[LDA] SbTaCl₈ [P2, #3]: average volume per atom = 26 Å³/atom
[PBE] ScAlB₂N₄ [Pm, #6]: calculated VBM–CBM gap = 1.9 eV
[MACE-MPA-0 (machine-learned potential)] Fe₅Ni [R3̄m, #166], (112̄0) biaxial strain, ε = +1.6%: strain energy E_s = -0.439 meV/atom, mean in-plane stress σ_∥ (positive = tensile) = -0.514 GPa
[r2SCAN] Hf₃Al₃C₅ [P6₃/mmc, #194]: average volume per atom = 12 Å³/atom
[PBEsol] CrPAs [C2/m]: average volume per atom = 13 Å³/atom
[HSE06] cubic KCdF₃ [Pm3̄m, #221]: calculated VBM–CBM gap = 5.1 eV
[MACE-MPA-0 (machine-learned potential)] cubic SrRuO₃ [Pm3̄m, #221]: average volume per atom = 13 Å³/atom; vs experiment: SrRuO3 (Pnma): volume 12.08 Å³/atom (diffraction)
[PBE] Sc₂InGaO₆ [R3̄, #148], R3̄ site ordering, fraction of unlike pairs = 100% (remark: doubtful: it includes the strain energy of another functional's geometry): E − E(R3 ordering) = 7.908 meV/atom
[PET-OMAD-S (machine-learned potential)] KLaTi2O6 [Fm-3m]: average volume per atom = 12 Å³/atom
[PBEsol] LiGeTaO₅ [C2/c, #15], +1.2% uniaxial strain parallel to [010]: largest O–ligand distance in the first coordination shell = 1.983 angstrom, average transverse strain = -0.222 %
[optB88-vdW] HgAl2S4 [I-4], at 2 GPa: average volume per atom = 22 Å³/atom; vs experiment: HgAl2S4 (I-4) at ambient pressure: volume 22.07 Å³/atom (diffraction)
[LDA] Ta4Cr2N3 [C2/m] (remark: doubtful: it includes the strain energy of another functional's geometry): heat of formation = -1.0 eV per atom
[r2SCAN] LaFeSc₂O₆ [I4̄2m, #121] (remark: not the ground state): magnetic moment per atom = 0.5 Bohr magnetons per atom
[PBE+D3(BJ)] Ge2SSe3 [P-3m1], on the lattice of Hf2SSe3: mean nearest-neighbour distance = 2.573 angstrom, mean distance d_avg of the 6 nearest atoms from the Ge site = 2.579 angstrom
[GFN1-xTB (tight binding)] Mo₂S₃Se [P3m1, #156], -3% strain along [0001], no Poisson relaxation (remark: doubtful: it relaxed to a cell whose proportions differ from the given one's by over 8%): calculated VBM–CBM gap = 0.7 eV; vs experiment: Mo2S3Se (alloy, P63/mmc): optical gap 1.79 eV (1 layer, photoluminescence)
[SevenNet-0 (machine-learned potential)] KScZr₂O₆ [Amm2, #38]: heat of formation = -3.0 eV per atom
[PBE+D3] InGaSe₃ [P6₃/mmc, #194]: calculated VBM–CBM gap = 0.0 eV
[PET-OMat-S (machine-learned potential)] TaTe4 [P4/mcc]: average volume per atom = 30 Å³/atom; vs experiment: TaTe4 (P4cc): volume 28.89 Å³/atom (diffraction)
[MS2] TiGe [F4̄3m, #216], with the lattice vectors of SnGe: calculated VBM–CBM gap = 0.4 eV
[PET-MAD-S 1.6 (machine-learned potential)] Li2RhAl [F-43m]: isotropic aggregate V_P = 5.445 km/s, shear sound speed (polycrystalline) = 2.921 km/s, θ_D^el = 410.8 K
[LAK] SnSi₃C₂Ge₂ [Pm, #6], under 20 GPa pressure: calculated VBM–CBM gap = 0.0 eV
[PBEsol] In3PAs2 [C2221]: calculated VBM–CBM gap = 0.0 eV; vs experiment: In3PAs2 (alloy, F-43m): band gap 0.7 eV (0 K, transmission edge and photoluminescence)
[rev-vdW-DF2] Ge2As2Te5 [P-3m1], +1% uniaxial strain along [11-20] (remark: doubtful: the gap is so narrow that the bands may be inverted): m_e* = 0.06 mₑ
[HSE06@PBE] GeAsSe, nanosheet, +2% in-plane uniaxial strain perpendicular to the shortest lattice vector: calculated VBM–CBM gap = 2.5 eV